First-principles data

Formula  Space group  System  Theory  Remark  Result  lab value
MoTiSi4  Amm2, No. 38  -  GGA-PBEsol  -  formation energy per atom -0.43 eV atom⁻¹  -
SnPtS3Se  P3m1  +1.6% biaxial strain in the (0001) plane  PBE+D3(BJ)  -  average volume per atom 21.4 Å3/atom  -
Co5RhW2  Amm2, No. 38  +3% biaxial strain in the (100) plane  GGA-PBEsol  -  density of states within about 0.2 eV of the Fermi energy 0.715 states/eV per atom; spin polarization near EF -21.33 %; largest on-site spin moment 0.424 μ_B; mean in-plane stress (negative in compression) 15.08 GPa  -
SiSSe  P3m1, No. 156  -  rSCAN  doubtful: it includes the strain energy of another functional's geometry  formation energy per atom -0.46 eV atom⁻¹  -
dolomite-type CaB2SnO6  -  at 12 GPa  PET-OMAD-S (machine-learned potential)  -  average volume per atom 10.1 Å3/atom  CaB2SnO6 (R-3) at ambient pressure: volume 10.96 Å³/atom (diffraction)
SnZrO4  Cmmm, No. 65  -  LDA  -  low-frequency dielectric constant 18.2  -
NbScSr2O6  P4/mmm, No. 123  -  revPBE  doubtful  orientationally averaged effective hole mass (harmonic average) 1.500 m0  -
Co9LaMg2  R-3m, No. 166  -  GGA-PBEsol  -  average volume per atom 13.2 Å3/atom  -
HgCdS2  P3m1, No. 156  -0.75% biaxial strain in the (0001) plane  PET-OMAD-S (machine-learned potential)  -  energy difference ΔE with respect to the unstrained lattice 0.833 meV per atom; mean in-plane stress (negative in compression) -0.714 GPa  -
alpha-titanium  P63/mmc, No. 194  -  vdW-DF-C09  without LO-TO splitting  highest Γ-point phonon frequency 193 cm^-1  -
NaBiSe2  R-3m  -  GGA-PBE  -  electron effective mass m* 0.17 m0  -
WSiC2  P3m1, No. 156  +1.5% biaxial strain in the (0001) plane  PET-OMat-S (machine-learned potential)  -  lowest ω_opt(Γ) (< 0 if imaginary) 134.4 cm^-1  -